Computed values

As measured, In4Te3 (Pnnm) has a band gap of 0.46 eV.
Q: What does PBE0 give for In<sub>4</sub>Te<sub>3</sub> (indium telluride) (space group Pnnm, orthorhombic) (on the r2SCAN+rVV10 structure)?
A: The calculated energy band gap is 1.01 eV.

Experiment gives WO2 (P21/c) a = 4.86, c = 2.77 Å (distorted rutile, rutile-type subcell of distorted form, on the paper's own axes).
Q: What does LAK give for monoclinic WO<sub>2</sub> (space group P2<sub>1</sub>/c, monoclinic)?
A: The unit-cell parameter a is 5.601 Å, the unit-cell parameter b is 4.944 Å, the c lattice constant is 5.719 Å and the unit-cell angle β is 120.49 °.